DFT results

With PET-OMAD-S (machine-learned potential), we obtain for Sc2Y2AlN5 (space group R3m) a volume of 12 A^3/atom.

Calculations on In2GaAlSb4 (space group #160) with SevenNet-0+D3(BJ) (machine-learned potential) yield a volume of 32 A^3/atom.

With PBEsol, we obtain for Ta4Mo2RuCo (space group #166) a volume of 16 A^3/atom.

With PET-OMat-S (machine-learned potential), we obtain for ordered Sn0.25Ge0.75Te (space group #160) a volume of 30 A^3/atom.

Calculations on Hf2TiSiO8 (space group #119) with PBEsol yield a volume of 11 A^3/atom.

With PBE, we obtain for Er4CoSi12 (space group Im-3m) a volume of 16 A^3/atom.

With PBE, we obtain for Cu2SiPAs (space group #99) a volume of 17 A^3/atom.

Calculations on NiMo (space group P4/mmm) with rSCAN yield a volume of 13 A^3/atom.

Calculations on rutile iron difluoride with PBE yield a volume of 12 A^3/atom. Measurements on it find a volume of 12.16 Å³/atom (diffraction).

Calculations on BaCaSn2O6 (space group #123) with r2SCAN yield a volume of 14 A^3/atom.

With PBEsol, we obtain for Ta3Mo5 (space group Pmmm) (+3% biaxial strain in the (010) plane) a volume of 17 A^3/atom.

With LDA, we obtain for CdGe2SiTe5 (space group #156) (biaxial ε∥ = -1.6%, (0001) plane) a volume of 26 A^3/atom.

With r2SCAN, we obtain for Sc3RuIr2P3 (space group Amm2) a volume of 15 A^3/atom.

With PBE, we obtain for RuCoAl2 (space group Fm-3m) a volume of 13 A^3/atom.

With r2SCAN, we obtain for La2ScAlO6 (space group #123) a volume of 12 A^3/atom.

Calculations on Ni3Sn4 (space group C2/m) (-0.8% biaxial strain in the (010) plane) with PBEsol yield a volume of 17 A^3/atom. Experiment gives unstrained Ni3Sn4 (C2/m) a volume of 17.86 Å³/atom (diffraction).

Calculations on InAl5P2As4 (space group #25) (biaxial ε∥ = -1.2%, (010) plane) with PET-OMat-S (machine-learned potential) yield a volume of 23 A^3/atom.

Calculations on sphalerite zinc telluride (uniaxial [110] strain of -4.5%) with r2SCAN yield a volume of 28 A^3/atom. Experimentally, unstrained ZnTe (F-43m) has a volume of 28.22 Å³/atom (diffraction).

Calculations on Te2V2O9 (space group Fdd2) (+1.5% biaxial strain in the (001) plane) with PBEsol yield a volume of 13 A^3/atom. Measurements on unstrained Te2V2O9 (Fdd2) find a volume of 13.21 Å³/atom (diffraction).

With PBE+D3(BJ), we obtain for MoSeTe (space group #186) (biaxial ε∥ = +1%, (0001) plane) a volume of 22 A^3/atom.

Calculations on SnSiO4 (space group Cmmm) with PBE yield a volume of 10 A^3/atom.

Calculations on YCo6Ge6 (space group #191) with r2SCAN yield a volume of 13 A^3/atom.

With TPSS, we obtain for ordered W0.5Mo0.5Si2 (space group #67) (biaxial ε∥ = +2%, (010) plane) a volume of 14 A^3/atom.

With PBEsol, we obtain for AuCu5Sn4Bi2 (space group Cm) (-2.25% biaxial strain in the (001) plane) a volume of 19 A^3/atom.

With PBE, we obtain for Pt2Si (diplatinum silicide) (space group #139) (at 10 GPa) a volume of 15 A^3/atom. Measurements on Pt2Si (I4/mmm) at ambient pressure find a volume of 15.49 Å³/atom (diffraction).

Calculations on WSnS4 (space group Pmma) with r2SCAN+rVV10 (remark: doubtful: it relaxed to a cell whose proportions differ from the given one's by over 8%) yield a volume of 21 A^3/atom.

Calculations on Ga5AlP6 (space group #8) with PET-OMAD-S+D3(BJ) (machine-learned potential) yield a volume of 20 A^3/atom.

Calculations on Ag11CuSn4 (space group #38) (biaxial ε∥ = +0.8%, (001) plane) with PBE yield a volume of 19 A^3/atom.

Calculations on L10 FePt (space group P4/mmm) (at 10 GPa) with PBE yield a volume of 13 A^3/atom. Experiment gives FePt (P4/mmm) at ambient pressure a volume of 13.70 Å³/atom (diffraction).

With rVV10, we obtain for tetragonal caesium superoxide (space group #139) a volume of 23 A^3/atom. Experiment gives it a volume of 24.55 Å³/atom (diffraction).

With PBE, we obtain for Cu2GaN2I (space group #119) a volume of 14 A^3/atom.

Calculations on ZnO (zinc monoxide) (space group #216) (uniaxial [111] strain of +1.6%) with rigid-ion Morse (force field) yield a volume of 12 A^3/atom. As measured, unstrained ZnO (P63mc) has a volume of 11.80 Å³/atom (diffraction).